Calculated properties

CuAuPt2 (space group R-3m, #166) by EAM (force field) → volume 15 Å³ per atom
Zn3Ni2Rh (space group P4/mmm, #123) by GGA-PBEsol → volume 12 Å³ per atom
In2GeO (space group Fdd2) by r²SCAN → volume 22 Å³ per atom
Ag3K3As2 (space group R-3m, #166) by LDA → volume 25 Å³ per atom [experimental value: volume = 27.64 Å³/atom (diffraction)]
PbSnO3 (space group I4/mcm) by GGA-PBEsol → volume 13 Å³ per atom [experimental value: PbSnO3 (Fd-3m): volume = 15.39 Å³/atom (diffraction)]
Li4Al2GaBSe8 (space group C2) by GGA-PBEsol (remark: doubtful: it relaxed to a cell whose proportions differ from the given one's by over 8%) → volume 22 Å³ per atom
Mo3WP6As2 (space group Cm, #8) by GGA-PBEsol → volume 15 Å³ per atom
Zn2AuLaSi (space group Imm2, #44) by GGA-PBEsol → volume 19 Å³ per atom